Calculated properties

| Formula | Symmetry | Case | Theory | Remark | Result | expt. |
|---|---|---|---|---|---|---|
| LiInSe2 | R-3m | - | HSEsol | - | calculated minimum direct band gap 1.803 eV | LiInSe2 (Pna21): band gap 2.86 eV |
| K3OBr | P4/mbm | (100) surface, 18.2 Å film | HSE06 hybrid DFT | - | calculated minimum direct band gap 1.513 eV | - |
| Hf3S2Se3Te | Cm | - | r2SCAN+SOC | - | calculated minimum direct band gap 0.517 eV | - |
| Fr5Br2I3(110) | C2/m | film thickness 20.3 Å | r2SCAN meta-GGA | - | calculated minimum direct band gap 3.813 eV | - |
| Na5H4F | C2/m | (110) surface, 9.5 Å film | HISS | - | calculated minimum direct band gap 4.123 eV | - |
| beta-RbCuC2(110) | - | film thickness 9.5 Å | HSE06 hybrid DFT | - | calculated minimum direct band gap 3.127 eV | - |
| orthorhombic KCNS(010) | - | film thickness 13.1 Å | revTPSS | - | calculated minimum direct band gap 4.428 eV | - |
| CaBi2O4(001) | C2/m | film thickness 12.2 Å | r2SCAN+D3(BJ)-ATM | - | calculated minimum direct band gap 2.673 eV | - |
| Rb4KF5(100) | I4/mmm | film thickness 7.9 Å | HSE06 hybrid DFT | - | calculated minimum direct band gap 6.095 eV | - |
| PbAt2 | P6_3mc | - | DFT (PBEsol) | - | calculated minimum direct band gap 1.448 eV | - |
| Pb4SnS4Se(010) | Imm2 | film thickness 5.9 Å | DFT (PBEsol) | - | calculated minimum direct band gap 1.188 eV | - |
| YTlSeTe(11-20) | P-6m2 | film thickness 4.2 Å | HSE06 hybrid DFT | - | calculated minimum direct band gap 2.924 eV | - |
| delafossite copper gallium oxide(10-10) | - | film thickness 5.1 Å | HSE06 hybrid DFT | doubtful: the gap is so narrow that the bands may be crossed or inverted | calculated minimum direct band gap 0.724 eV | bulk CuGaO2 (Pna21): band gap 1.47 eV (powder, diffuse reflectance absorption edge) |
| Ba2ThCu2Se5(010) | C2/m | film thickness 8.4 Å | HSE06 hybrid DFT | - | calculated minimum direct band gap 2.007 eV | - |
| LaInO3 (lanthanum indate) | P2_1/m | (010) slab, film thickness 6.1 Å | r2SCAN meta-GGA | - | calculated minimum direct band gap 2.918 eV | - |
| cubic Cs2NaAlF6 | - | - | HSE06 hybrid DFT | - | calculated minimum direct band gap 9.055 eV | - |
| Y2AuP2O(110) | C2/m | film thickness 7.7 Å | DFT (PBEsol) | - | calculated minimum direct band gap 0.485 eV | - |
| Ag2ZnSiO4(100) | I-4 | film thickness 12.4 Å | HSE06 hybrid DFT | - | calculated minimum direct band gap 2.185 eV | - |
| KN3 | R-3m | (11-20) surface, 6.2 Å film | r2SCAN+rVV10 | - | calculated minimum direct band gap 4.263 eV | - |
| Ca5Se4Te | I4/m | - | HSE06 hybrid DFT | - | calculated minimum direct band gap 3.326 eV; hole conductivity effective mass (directional harmonic mean) 0.399 m_0 | - |
| InGa2AsSb2(010) | Cm | film thickness 8.6 Å | DFT-LDA | - | calculated minimum direct band gap 0.929 eV | - |
| BaSrW2O8 | I-4m2 | - | HSE06 hybrid DFT | - | calculated minimum direct band gap 6.220 eV | - |
| Mg2TaN3(010) | C2/m | film thickness 9.2 Å | HSE06 hybrid DFT | - | calculated minimum direct band gap 1.481 eV | - |
| Bi4Sb2Se4Te5 | Cm | nanosheet, 2-layer | HSEsol | - | calculated minimum direct band gap 0.852 eV | - |